We ran r²SCAN+rVV10 on scheelite-type sodium bismuth tungstate in I-4 (remark: without LO-TO splitting) and found that its ω<sub>max</sub>(Γ) is 919 1/cm. As measured, NaBiW2O8 (alloy, I41/a) has a highest zone-centre phonon of 910 cm⁻¹ (Raman).